{"formula": "orthorhombic Sr3AsSb", "sg": "Pmmn", "xc": "SevenNet-0 (machine-learned potential)", "G_Hill [GPa]": 12.74, "Hill-averaged Young's modulus [GPa]": 33.19, "isotropic Poisson ratio (VRH)": 0.303, "longitudinal wave speed c_L in a polycrystal [km s⁻¹]": 3.269, "aggregate shear-wave velocity V_S [km s⁻¹]": 1.739, "elastic-constant Debye temperature T_D [K]": 174.8}
{"formula": "LaRhSiN", "sg": "P4/nmm", "xc": "DFT-PBEsol", "atomic volume [A^3/atom]": 16.1}
{"formula": "hexagonal ZrTiSi", "sg": "P-62m", "xc": "DFT-r2SCAN", "ΔE_f [eV/atom]": -0.85}
{"formula": "TiRu6Rh", "sg": "Fm-3m", "xc": "PBEsol+SOC", "density of states within about 0.2 eV of the Fermi energy [states/eV per atom]": 1.001}
{"formula": "orthorhombic Mg2ZnSTe2", "sg": "Imm2", "xc": "PBEsol+D3(BJ)", "atomic volume [A^3/atom]": 26.8}
{"formula": "tetragonal BeZnGe2As4", "sg": "I-4", "case": "+0.5% [110] uniaxial strain", "xc": "MN12-SX", "calculated min. direct gap [eV]": 1.204}
{"formula": "B19 VPt", "xc": "DFT-r2SCAN", "atomic volume [A^3/atom]": 14.0, "observed": "VPt (P4/mmm): volume = 14.08 Å³/atom (diffraction)"}
{"formula": "cubic CsKTe", "sg": "F-43m", "xc": "DFT-r2SCAN", "calculated energy gap [eV]": 2.26}
{"formula": "B3N2P", "sg": "I-4m2", "case": "+4.5% uniaxial strain along [100]", "xc": "PET-OMat-S (machine-learned potential)", "softest optical mode frequency at q = 0 (negative if unstable) [cm-1]": 311.1, "orientation-averaged phonon thermal conductivity at 300 K [W/(m K)]": 92.94, "phonon thermal conductivity perpendicular to the c-axis at 300 K [W/(m K)]": 106.7, "lattice contribution to the c-axis thermal conductivity at 300 K [W/(m K)]": 65.34, "lattice thermal conductivity (κ_xx + κ_yy + κ_zz)/3 at 300 K with one isotope per element [W/(m K)]": 99.47}
{"formula": "tetragonal PtCuAg2", "sg": "P4mm", "xc": "DFT-PBEsol", "elastic-constant Debye temperature T_D [K]": 264.2}
{"formula": "RbLiGeF6", "sg": "P312", "xc": "PET-MAD-S 1.6 (machine-learned potential)", "remark": "without LO-TO splitting", "ω_max(Γ) [cm-1]": 605}
{"formula": "monoclinic BaSrTiSe4", "sg": "P21/m", "xc": "DFT-HSE06", "atomic volume [A^3/atom]": 30.6}